First-principles data

Task: estimate the PBE+D3 result for pyrochlore yttrium dititanate (remark: without LO-TO splitting).
Answer: highest zone-center phonon 768 cm-1

Q: What does LAK give for orthorhombic silver tungsten oxide in Pnn2, orthorhombic (remark: without LO-TO splitting)?
A: The highest zone-center phonon is 894 cm-1.
Experimentally, Ag2WO4 (Fd-3m) has a highest zone-centre phonon of 912 cm⁻¹ (powder, micro-Raman).

Q: What does DFT-PBE give for zinc-blende gallium(III) nitride in F$\bar{4}$3m, cubic (remark: without LO-TO splitting)?
A: The highest zone-center phonon is 517 cm-1.
In experiments on it, the highest zone-centre phonon is 552 cm⁻¹.

Q: What does r²SCANh give for α-CsCl in Pm-3m (remark: without LO-TO splitting)?
A: The highest zone-center phonon is 95 cm-1.
As measured, CsCl (Pm-3m) has a highest zone-centre phonon of 101 cm⁻¹ (film, far-infrared transmission).

Q: What does revTPSS give for TiS3 in P21/m (remark: it relaxed far from the starting structure; without LO-TO splitting)?
A: The highest zone-center phonon is 552 cm-1.
In the lab, it shows a highest zone-centre phonon of 559 cm⁻¹ (type B, Ag diatomic stretching mode, Raman scattering).

Q: What does r²SCAN+D4 give for wurtzite BeO in P63mc (remark: without LO-TO splitting)?
A: The highest zone-center phonon is 905 cm-1.
Experimentally, it has a highest zone-centre phonon of 1097 cm⁻¹ (bromellite, Raman).

Q: What does DFT-PBE give for 2H-SnS2 in P-3m1 (remark: without LO-TO splitting)?
A: The highest zone-center phonon is 335 cm-1.
Experiment gives it a highest zone-centre phonon of 339 cm⁻¹ (single crystal, room-temperature far-infrared reflectivity).

Q: What does BLYP give for rutile stannic oxide in P4$_2$/mnm, tetragonal (remark: without LO-TO splitting)?
A: The highest zone-center phonon is 681 cm-1.
In experiments on it, the highest zone-centre phonon is 779.2 cm⁻¹ (rutile, powder, Raman).